DFT results

ordered In0.5Ga0.5S (P21/m) by PET-OMAD-S (machine-learned potential) => volume 26.7 Å3/atom
TiWPt6 (P-6m2) by HSE06 => volume 15.0 Å3/atom
chalcopyrite AgAlSe2 (I-42d) by PET-OMAD-S (machine-learned potential) => volume 24.1 Å3/atom [lab value: volume 23.83 Å³/atom (diffraction)]
wurtz-stannite MgCu2SiS4, under biaxial strain of -3.6% in the (010) plane by r2SCAN => volume 18.0 Å3/atom [lab value: unstrained MgCu2SiS4 (Pmn21): volume 18.83 Å³/atom (293 K, diffraction)]
YCuBC (P4/nmm) by PBEsol => volume 12.2 Å3/atom
ScBrI2 (C2/m) by MACE-MPA-0+D3(BJ) (machine-learned potential) => volume 35.1 Å3/atom
La3Y3Zn3Mg2Al (Imm2) by HSE06 => volume 26.7 Å3/atom
ordered LiIn0.5Ga0.5Te2 (I-42m) by HSE06 => volume 31.2 Å3/atom
Zn2SnTe4 (I-4) by HSE06 => volume 32.4 Å3/atom
ZnMnF6 (R-3) by r2SCAN => volume 11.7 Å3/atom
Ca3NbVO8 (Cm) by vdW-DF-C09 => volume 13.6 Å3/atom
Ba2Lu2O5 (P4/mmm), 12 GPa by MACE-MPA-0 (machine-learned potential) => volume 15.9 Å3/atom
La3SnO (Pm-3m), under biaxial strain of +0.8% in the (001) plane by LDA => volume 25.0 Å3/atom
LiZnCl3 (Cmc21) by vdW-DF2 => volume 23.3 Å3/atom
Ti4Ni4In2BiSb (I-4), under biaxial strain of -0.5% in the (001) plane by r2SCAN+SOC => volume 17.3 Å3/atom
Nb3Se (Pm-3n) by LDA => volume 16.2 Å3/atom